Computed values

formula  space group  case  theory  atomic volume [Å³ per atom]  measured
HoCoC  P4_2/mmc  -  DFT-r2SCAN  15.0  -
hexagonal zinc(II) sulfide  -  +3% biaxial strain parallel to (11-20)  CHGNet 0.3.0 (machine-learned potential)  20.9  unstrained ZnS (P63mc): volume 19.81 Å³/atom (diffraction)
NaHoO2  R-3m  -  DFT-r2SCAN  13.7  -
LiNbIrAl  P-42m  -1.6% biaxial strain parallel to (100)  HSEsol  14.1  -
KSmO2  R-3m  -  DFT-PBEsol  16.6  -
dimorphite (tetraarsenic trisulfide)  -  pressure: 2 GPa  rev-vdW-DF2  22.9  As4S3 (Pnma) at ambient pressure: volume 26.08 Å³/atom (diffraction)
Cd2Hg4S3Se3  P3m1  +1.2% biaxial strain parallel to (0001)  PET-OMat-S (machine-learned potential)  29.0  -
MoCoPt2  Pmm2  parallel magnetic moments  DFT-PBEsol  14.0  -
BAl4P4As  R3m  -  DFT-PBEsol  19.2  -
URh2Si2  I4/mmm  -  PET-OMat-S (machine-learned potential)  16.3  volume 16.08 Å³/atom (diffraction)
Li2PbI4  Imma  -  DFT-HSE06  36.0  -
Sm2BiO2  I4/mmm  -  DFT-PBEsol  21.0  -